Simulation summary

[PBE] Au₂Ca [Imma, No. 74]: volume = 23 Å³ per atom [experiment: volume 21.88 Å³/atom (diffraction)]
[VASP (PBE+U)] Pd(100)|NiO|MgO at +1.45% strain: work function = 3.19 eV, ordering energy = 35.3 meV, work of separation = 0.786 J/m²
[our DFT code and PySCF (periodic CASCI)] chromium(III) impurity in Cs₂NaInCl₆ at a pressure of 2 gigapascals: ²E level = 1.672 eV, ⁴T2 absorption = 1.448 eV, emission energy = 1.102 eV
[r2SCAN] Co₂ZrU [Fm3̄m, No. 225]: energy of formation = 0.0 eV per atom
[r2SCAN] Sn₃CuHf₅ [P6₃/mcm, No. 193]: density = 11.89 g/cm³, energy above competing phases = -13 meV/atom, cohesive energy = 5.47 eV/atom, states at Fermi level = 0.76 per eV per atom
[r2SCAN+rVV10] zinc-blende CuCl [F4̄3m, No. 216]: volume = 19 Å³ per atom [experiment: volume 19.90 Å³/atom (diffraction)]
[r2SCAN+rVV10] RbGeI3 [Cc]: calculated least direct gap = 1.15 eV
[HSE06+D3] MgLiBN₂ [P4/nmm, No. 129]: net moment = 0.0 μB per atom